First-principles data

Task: estimate the r2SCAN result for rhombohedral CrRuIrGa in R3m (-1% strain applied along the [11̄00] axis).
Answer: net magnetic moment μ 0.00 Bohr magnetons per atom

Task: estimate the r2SCAN result for tetragonal ordered MnAl₀.₅Ga₀.₅ in P4/mmm (at the lattice parameters of Mn₂CuGa).
Answer: net magnetic moment μ 1.40 Bohr magnetons per atom

Task: estimate the optB88-vdW result for orthorhombic V₂Pd₃Au₃ in Fmmm.
Answer: net magnetic moment μ 0.66 Bohr magnetons per atom

Task: estimate the r2SCAN result for RhCuF6 in C2/m (C2/m order with 33% unlike pairs).
Answer: net magnetic moment μ 0.25 Bohr magnetons per atom

Q: What does SCAN give for tetragonal Cr₄Al₃ in I4/mmm (under biaxial strain of +1.6% in the (001) plane)?
A: The net magnetic moment μ is 0.00 Bohr magnetons per atom.

Task: estimate the LDA result for BaCu3O4 in Cmmm (+0.75% uniaxial strain along [001]) (remark: doubtful).
Answer: net magnetic moment μ 0.00 Bohr magnetons per atom

Task: estimate the PBEsol result for U2RhMg8 in P4/mmm.
Answer: net magnetic moment μ 0.63 Bohr magnetons per atom

Q: What does LDA+U give for Cs2KCrF6 in Fm-3m?
A: The net magnetic moment μ is 0.30 Bohr magnetons per atom.

Task: estimate the PBEsol result for tetragonal MnPt₅Sb in P4/mmm (at the lattice parameters of MnCu₅Sb).
Answer: net magnetic moment μ 0.58 Bohr magnetons per atom

Q: What does vdW-DF2 give for tetragonal CoPtNi₂Ge₂ in P4mm (at the lattice parameters of PdPtNi₂Ge₂)?
A: The net magnetic moment μ is 0.09 Bohr magnetons per atom.

Task: estimate the PBEsol result for monoclinic Co₂Pd₃Ni₃ in Pm.
Answer: net magnetic moment μ 0.85 Bohr magnetons per atom

Task: estimate the LDA result for hexagonal Ni₃Fe in P6₃/mmc.
Answer: net magnetic moment μ 1.12 Bohr magnetons per atom
As measured, Ni3Fe (Pm-3m) has a saturation moment per atom of 1.183 μB (magnetic induction).

Q: What does LDA give for FeB in Pnma (spins up-down-up-down)?
A: The net magnetic moment μ is 0.00 Bohr magnetons per atom.
Experiment gives FeB (Pnma) a saturation moment per atom of 0.56 μB (extrapolated to 0 K).

Task: estimate the PBEsol result for rhombohedral Mn₂Co₃ in R3̄m.
Answer: net magnetic moment μ 1.87 Bohr magnetons per atom

Task: estimate the HSE06 result for BaCeAuTe3 in Cmcm.
Answer: net magnetic moment μ 0.17 Bohr magnetons per atom

Task: estimate the SOGGA11 result for orthorhombic VGeO₄ in Pmmn.
Answer: net magnetic moment μ 0.17 Bohr magnetons per atom